Q: What does r2SCAN+rVV10 give for Ag3Br2Cl2 (space group P-1, No. 2)?
A: The magnitude of CQ(Cl) is 21.3 MHz and the highest Cl NQR frequency is 10.7 MHz.

Task: estimate the r2SCAN+U result for Cs2VOF4·H2O (space group C2/c, No. 15).
Answer: energy above the ground-state hull 1 meV atom⁻¹ and ρ_calc 4.08 g/cm3

Task: estimate the hybrid DFT (HSE06) result for manganese selenide (MnSe) (space group R-3m, No. 166).
Answer: theoretical minimum direct band gap 2.81 eV
In the lab, MnSe (F-43m) shows a band gap of 3.4 eV (film).

Q: What does r2SCAN+rVV10 give for C8H14CuN4O8 (space group P21/c, No. 14)?
A: The energy above the ground-state hull is 171 meV atom⁻¹, the cohesive energy per atom is 4.59 eV atom⁻¹ and the ρ_calc is 1.91 g/cm3.

Task: estimate the r2SCAN+rVV10 result for Ca2Sn2Se5 (space group Cmc21, No. 36).
Answer: electron DOS mass mde 0.20 m_e, effective density of states in the conduction band at 300 K 2.2e+18 per cm³, energy of the next conduction band above the lowest one 0.89 eV, hole eff. mass 0.88 m_e, hole density-of-states effective mass 1.4 m_e and effective valence band density of states (300 K) 4e+19 per cm³

Task: estimate the r2SCAN+rVV10 result for AgCu2PdCl8 (space group P2/m).
Answer: formation energy from the elements -0.70 eV atom⁻¹

Task: estimate the DFT (r2SCAN) result for HfNiIrPt (space group Pmmm, No. 47).
Answer: spectral reflectance R(λ) at 450 nm 60 %, spectral reflectance R(λ) at 550 nm 53 %, spectral reflectance R(λ) at 633 nm 53 % and spectral reflectance R(λ) at 650 nm 53 %

Task: estimate the DFT (r2SCAN) result for La7Co4InGe12 (space group P4/m, No. 83).
Answer: average Bader volume of La 21.8 Å^3, average Bader volume of Co 14.5 Å^3, average Bader volume of In 29.2 Å^3 and average Bader volume of Ge 22.0 Å^3

Q: What does r2SCAN+U give for YCrMoO6 (space group P-31c, No. 163)?
A: The opposite-spin valence band edge below the VBM is 1.34 eV and the CBM offset between the two spin channels is 0.17 eV.

Q: What does DFT (r2SCAN) give for Tutton salt Rb2Mg(SeO4)2·6H2O?
A: The EFG Vzz (Rb) is 2.05 ×10²¹ V/m², the EFG asymmetry parameter η at the Rb site is 0.75, the magnitude of CQ(Rb) is 6.63 MHz, the highest Rb NQR frequency is 3.62 MHz, the EFG Vzz (Mg) is -0.99 ×10²¹ V/m² and the EFG asymmetry parameter η at the Mg site is 0.37.

Q: What does r2SCAN+rVV10 shifted to the HSE06 gap give for C12H9Cl5FeN3P3 (space group P21/m)?
A: The n (E ∥ b, λ = 589 nm) is 1.72, the n(589 nm) at 51° from c is 1.84 and the n(589 nm) at 35° from the a axis is 1.92.

Q: What does DFT (r2SCAN) give for TlErMo2O8 (space group P-3m1, No. 164)?
A: The valence-band separation Ev1 − Ev2 is 0.19 eV.